{"compound": "Ba3Al3SiGe2H3", "space_group": "R3, no. 146", "method": "PET-OMAD-S (machine-learned potential)", "bulk modulus K [GPa]": 48}
{"compound": "Al3Pb", "space_group": "Pm-3m, no. 221", "method": "DFT-PBEsol", "bulk modulus K [GPa]": 57}
{"compound": "WNbMo2", "space_group": "Fm-3m, no. 225", "method": "DFT-PBEsol", "bulk modulus K [GPa]": 267}
{"compound": "InAl2P2As", "space_group": "I-4m2, no. 119", "method": "SCAN", "bulk modulus K [GPa]": 79}
{"compound": "AlBPSb", "space_group": "P3m1", "method": "DFT-PBEsol", "bulk modulus K [GPa]": 91}
{"compound": "HgZnSTe", "space_group": "R3m, no. 160", "method": "DFT-PBEsol", "bulk modulus K [GPa]": 55}
{"compound": "high-pressure rhombohedral KO3Cl", "method": "DFT-PBEsol", "bulk modulus K [GPa]": 17}
{"compound": "TiAgAl2", "space_group": "P4/mmm", "method": "DFT-PBEsol", "bulk modulus K [GPa]": 120}
{"compound": "AgCuAl2", "space_group": "Pmm2", "method": "MACE-MPA-0 (machine-learned potential)", "bulk modulus K [GPa]": 98}
{"compound": "elpasolite Cs2NaYF6", "space_group": "Fm-3m", "method": "PET-OMAD-S (machine-learned potential)", "bulk modulus K [GPa]": 36}
{"compound": "HfTiNi2Sn2", "space_group": "P-4m2, no. 115", "method": "PET-OMAD-S (machine-learned potential)", "bulk modulus K [GPa]": 127}
{"compound": "TaNbSi", "space_group": "P3m1", "method": "MACE-MPA-0 (machine-learned potential)", "bulk modulus K [GPa]": 149}
{"compound": "NiH", "space_group": "Fm-3m, no. 225", "method": "DFT-PBEsol", "bulk modulus K [GPa]": 226, "measured": "bulk modulus 191 GPa (gamma2, fcc metal lattice with octahedral H (rocksalt), powder, 300 K, x-ray diffraction equation of state)"}
{"compound": "In2PN", "space_group": "R3m, no. 160", "method": "PET-OMAD-S (machine-learned potential)", "bulk modulus K [GPa]": 85}
{"compound": "hcp Cd", "space_group": "P63/mmc, no. 194", "method": "DFT-PBEsol", "bulk modulus K [GPa]": 57, "measured": "bulk modulus 46.7 GPa (300 K)"}
{"compound": "BaGaGeH", "space_group": "P3m1, no. 156", "method": "DFT-PBEsol", "bulk modulus K [GPa]": 50}